Computed values

With LDA, we obtain for MgZn2Hg2Te5 [Imm2] a volume of 31 Å³/atom. Calculations on Ba3OS2 [No. 164] (+1.6% axial strain in the [1-100] direction) with MACE-MPA-0 (machine-learned potential) yield a volume of 30 Å³/atom. Calculations on VP [No. 187] with MS2 yield a volume of 13 Å³/atom. In experiments on VP (P63/mmc), the volume is 13.62 Å³/atom (diffraction). Calculations on ordered Cd0.75Zn0.25Se0.75Te0.25 [No. 8] (-1.5% axial strain in the [100] direction) with Stillinger-Weber (force field) yield a volume of 28 Å³/atom. With PBEsol, we obtain for NbW3CN3 [No. 38] a volume of 10 Å³/atom. With HSE06+D3, we obtain for CuC4N3 [No. 46] a volume of 15 Å³/atom. With PET-OMat-S (machine-learned potential), we obtain for TiAg [No. 51] a volume of 17 Å³/atom. Experimentally, TiAg (P4/mmm) has a volume of 17.17 Å³/atom (diffraction). Calculations on B4P3Sb [No. 156] (+1% axial strain in the [1-100] direction) with BEEF-vdW yield a volume of 13 Å³/atom. Calculations on TaAu5 [No. 12] (-1.5% (001) biaxial strain) with PBEsol yield a volume of 17 Å³/atom. Calculations on Hf3ZrBi2P2 [P3m1] with PBEsol yield a volume of 21 Å³/atom. Calculations on Mg2Bi3As [No. 5] with rVV10 yield a volume of 32 Å³/atom. Calculations on IrAl2 [Fm-3m] with AM05+SOC yield a volume of 17 Å³/atom. Calculations on TaWSiC3 [No. 156] with PET-OMat-S (machine-learned potential) yield a volume of 13 Å³/atom. Calculations on TaMn4Ru [No. 216] with HSE06 yield a volume of 12 Å³/atom. With PET-MAD-S 1.6+D3(BJ) (machine-learned potential), we obtain for chalcopyrite ZnSiN2 (under 1.5 GPa) a volume of 10 Å³/atom. With PBEsol, we obtain for In4Bi [P-3m1] a volume of 27 Å³/atom. Calculations on CuScSe2 [No. 122] with B1WC yield a volume of 24 Å³/atom. With WC, we obtain for ordered Ga0.5Al1.5NP [No. 156] (+1.5% (0001) biaxial strain) a volume of 16 Å³/atom. Calculations on MnCoNiAl [F-43m] with HSE06 yield a volume of 12 Å³/atom. Calculations on K2CdGeS4 [No. 82] with r2SCAN yield a volume of 27 Å³/atom. Calculations on ordered AuSI0.5Br0.5 [No. 1] with r²SCAN+D3(BJ) yield a volume of 27 Å³/atom. With rSCAN, we obtain for RbKCdS2 [No. 119] a volume of 30 Å³/atom. Calculations on Zr4IrGa [No. 97] with HSE06 yield a volume of 20 Å³/atom. Calculations on CrB-type TaB (+1.5% axial strain in the [001] direction) with optB88-vdW yield a volume of 11 Å³/atom. Experiment gives unstrained TaB (Cmcm) a volume of 11.21 Å³/atom (diffraction). With LDA, we obtain for ordered Ga0.5Al0.5N [No. 115] (-0.8% (001) biaxial strain) a volume of 11 Å³/atom. With PBEsol, we obtain for BaZn2GeGa [No. 107] a volume of 21 Å³/atom. With HSE06, we obtain for Ba2IrCu [No. 160] (under 2 GPa) a volume of 33 Å³/atom. Calculations on LiCaP [No. 194] with PBEsol+D3 yield a volume of 18 Å³/atom. Calculations on ordered Mg0.25Hg0.5Zn0.25Te0.75S0.25 [No. 8] with PET-OMat-S (machine-learned potential) yield a volume of 31 Å³/atom. With PET-OMat-S (machine-learned potential), we obtain for CdGaAsSe [No. 160] a volume of 27 Å³/atom. With SevenNet-l3i5 (machine-learned potential), we obtain for W2B3 [No. 44] a volume of 10 Å³/atom. Calculations on epsilon-Bi2O3 [Pccn] with r2SCAN yield a volume of 18 Å³/atom. When it is measured, the volume is 17.62 Å³/atom (293 K, diffraction).